Simulation summary

compound; space group; system; theory; remark; result; measured
orthorhombic Ga5In3P5As3; Pmm2; neutral As-site vacancy (VAs) (next to 4 In), 32-atom supercell, referenced to the pure elements; r2SCAN+D3(BJ); doubtful; E_f 2.4 eV; -
SrCa2Ga; P4/mmm; -; GGA-PBEsol; -; elastic-constant Debye temperature TD 223.6 K; -
monoclinic Al5GaMn4; C2/m; (100) slab, t_film = 5.9 Å; GGA-PBEsol; -; work function 4.4 eV; -
tetragonal ZnAu7Sr2; P-4m2; neutral Au-site vacancy (VAu) (site 2 of 5), 30-atom supercell, referenced to the pure elements; r²SCAN; -; E_f 0.7 eV; -
tetragonal MnS; I-4m2; -; PBEsol+DMFT; -; "largest lasting magnetic moment of any d shell in the paramagnetic regime 4.704 μ_B; largest instantaneous d-shell moment m_inst 4.735 μ_B"; -
orthorhombic Pt2YGe2; Cmme; Zn at the Ge position (ZnGe) (4-fold site), substitution level 1/12; r²SCAN; -; N(E) within ~0.4 eV of EF 0.422 states/eV per atom; -
tetragonal LiF; I4/mmm; O at the F position (OF), 12.5% O-doped, under -1.6% (001) epitaxial strain; LDA; -; "total spin moment ms of the cell 1 μ_B; maximum site-projected spin moment 0.481 μ_B"; -
Pb3CdS2Te2; Pm; -; rSCAN; -; "calculated maximum bandgap in the neighbourhood of the Fermi energy 0.511 eV; calculated energy gap between occupied and unoccupied states 0.511 eV"; -
Ruddlesden-Popper Sr3Fe2O6; I4/mmm; Cd substituting for Fe, 1 in 8; r²SCAN; not the ground state; substitution energy E_sub 1.3 eV; -
La3CrAlS7; P63; Cl substituting for S (site 1 of 3), 1 in 14; MACE-MPA-0 (machine-learned potential); -; substitution energy E_sub 0.2 eV; -
IrCu; P4/nmm; (101) surface, 10.1 Å film; r²SCAN; -; calculated VBM–CBM gap 0.0 eV; -
Ru2NiAl2; I4mm; (110) surface, 6.2 Å film; PET-OMat-S (machine-learned potential); -; surface energy 1.9 J m-2; -
tetragonal YLaO2Te; I4mm; -; LDA; -; mean atomic volume 20 A^3/atom; -
CdAl4SbP3Se; Pm; -; GGA-PBEsol; -; mean atomic volume 23 A^3/atom; -
CuHfSi2; -; (100)-oriented film, ~7 Å thick, outermost Cu replaced by Ag; r²SCAN; -; calculated VBM–CBM gap 0.0 eV; -
monoclinic HBiSe2O6; Cc; ultrathin sheet, 1-layer; LDA; -; calculated direct band gap 4.025 eV; -
cubic V4NbTi; F-43m; Zr at the Nb position (Zr_Nb), substitution level 1/4; r²SCAN; -; substitution energy E_sub 0.5 eV; -
trigonal TiHfSi; P31m; -; MVS; -; N(E) within ~0.4 eV of EF 0.507 states/eV per atom; -
triclinic Al4Au3AgS2Te6; P1; -; HSE; -; orientationally averaged effective hole mass (harmonic average) 0.373 m0; -
rhombohedral Cd3Mg2SSe4; R3m; -; TASK; -; orientationally averaged effective hole mass (harmonic average) 0.525 m0; -
monoclinic SnGeSe4; C2/c; ultrathin sheet, 2 layers thick; r²SCAN; -; calculated direct band gap 0.697 eV; -
MgCr6P4; P-6m2; neutral Cr-on-P antisite (6-fold site), 33-atom cell; TASK; doubtful; "N(E) within ~0.4 eV of EF 0.663 states/eV per atom; spin polarization near the Fermi level 16.19 %; total spin moment ms of the cell 30.18 μ_B; maximum site-projected spin moment 2.829 μ_B"; -
LuScPd2; Immm; -; GGA-PBEsol; -; calculated VBM–CBM gap 0.0 eV; -
BiMnSe3; P21/m; (010) surface, 12.7 Å film; GGA-PBEsol; -; work function 4.9 eV; -
Ca2SnO4; Pbam; Ti substituting for Sn, 1 in 4; HSE; -; "calculated maximum bandgap in the neighbourhood of the Fermi energy 4.404 eV; calculated energy gap between occupied and unoccupied states 4.404 eV"; undoped Ca2SnO4 (Pbam): band gap = 5.05 eV
trigonal SnSb4Te7; P-3m1; Pb at the Sb position (PbSb) (site 1 of 2), substitution level 1/12; optB86b-vdW; doubtful: it includes the strain energy of another functional's geometry; substitution energy E_sub -0.4 eV; -
Ba2CaRuO6; Fm-3m; (110) surface, 11.7 Å film; r²SCAN; not the ground state; surface energy 1.0 J m-2; -
rhombohedral double perovskite TaBiBa2O6; -; Te at the Bi position (TeBi), substitution level 1/4; HSE; doubtful; calculated maximum bandgap in the neighbourhood of the Fermi energy 1.726 eV; TaBiBa2O6 (R-3): band gap = 3.2 eV (film, 40 nm, optical absorption)
tetragonal Zn2PdZr2; P4/mbm; -; MACE-MPA-0 (machine-learned potential); doubtful: it relaxed to a cell whose proportions differ from the given one's by over 8%; mean atomic volume 18 A^3/atom; -
orthorhombic Pd3Au4; Immm; -; r²SCAN; -; "N(E) within ~0.4 eV of EF 0.597 states/eV per atom; Voigt–Reuss–Hill shear modulus 40.93 GPa; Hill-averaged Young's modulus 113.5 GPa; Hill-averaged Poisson ratio 0.387; polycrystalline P-wave velocity 3.718 km/s; transverse acoustic velocity vT in polycrystalline form 1.596 km/s"; -
monoclinic Zn2Hg3BeTe6; Cm; Bi at the Te position (BiTe) (next to 1 Hg and 3 Zn), substitution level 1/18; HSE; -; "calculated maximum bandgap in the neighbourhood of the Fermi energy 0.848 eV; calculated energy gap between occupied and unoccupied states 0.000 eV"; -
demicheleite-(I) (BiSI); Pnma; neutral S interstitial, 24-atom cell; rev-vdW-DF2; -; "calculated maximum bandgap in the neighbourhood of the Fermi energy 1.080 eV; calculated energy gap between occupied and unoccupied states 1.080 eV"; undoped BiSI (Pnma): optical gap = 1.58 eV (light polarised E perpendicular to c)